First-principles data

Crystal; Space group; expt.; Theory; Remark; Volume [Å³/atom]
Al3GaO6; R3; -; SevenNet-0+D3(BJ) (machine-learned potential); -; 8.9
HfMoN2; P-6m2; -; PET-OMat-S (machine-learned potential); -; 12.6
rutile hafnia; -; HfO2 (P21/c): volume = 11.53 Å³/atom (diffraction); SevenNet-0 (machine-learned potential); -; 12.7
bismuth-I; -; volume = 35.38 Å³/atom (diffraction); PET-OMAD-S (machine-learned potential); -; 34.4
AlCu; P4/mmm; AlCu (C2/m): volume = 14.03 Å³/atom (diffraction); DFT (PBEsol); -; 13.1
PdTeSe; P213; -; DFT-LDA; -; 20.9
FeVO3; R3c; -; PET-OMat-S (machine-learned potential); -; 10.5
Al10Ga2C3; C2; -; SevenNet-l3i5 (machine-learned potential); -; 19.5
Sn2SiGeO8; Immm; -; DFT (PBE); -; 10.7
hcp Zn; P63/mmc; volume = 15.21 Å³/atom (diffraction); PET-OMat-S (machine-learned potential); -; 15.1
CuZn; P4/mmm; CuZn (Pm-3m): volume = 12.77 Å³/atom (diffraction); DFT (PBEsol); -; 12.4
HfN; P63/mmc; HfN (Fm-3m): volume = 11.53 Å³/atom (diffraction); DFT (PBEsol); -; 11.4
BaTaS3; P63/mmc; volume = 23.31 Å³/atom (diffraction); DFT (PBE); -; 23.9
HfSiO4 (hafnium silicate); P63mc; HfSiO4 (I41/amd): volume = 10.73 Å³/atom (diffraction); MACE-MPA-0+D3(BJ) (machine-learned potential); -; 23.3
BaSr3F4Cl4; I4mm; -; SevenNet-l3i5 (machine-learned potential); -; 21.5
BaAg2HfO4; C2/m; -; DFT (PBE); -; 18.5
InGaAl2SeS5; Pm; -; DFT (PBEsol); -; 23.4
SnO2 (tin dioxide); P3221; SnO2 (P42/mnm): volume = 11.92 Å³/atom (diffraction); MACE-MPA-0 (machine-learned potential); -; 19.3
ordered AgBr0.25Cl0.75; Pm-3m; -; GFN1-xTB (tight binding); -; 22.6
rock-salt sodium bromide; -; volume = 26.65 Å³/atom (305 K, diffraction); LAK; -; 26.2
Ge3C; P63mc; -; DFT (PBE); -; 17.8
Sr5P3O12; P-1; -; DFT (PBEsol); doubtful; 11.9
TiSnSe4O12; P-1; -; MACE-MPA-0 (machine-learned potential); -; 15.6
MgZnCl4; P-1; -; DFT-LDA; -; 20.5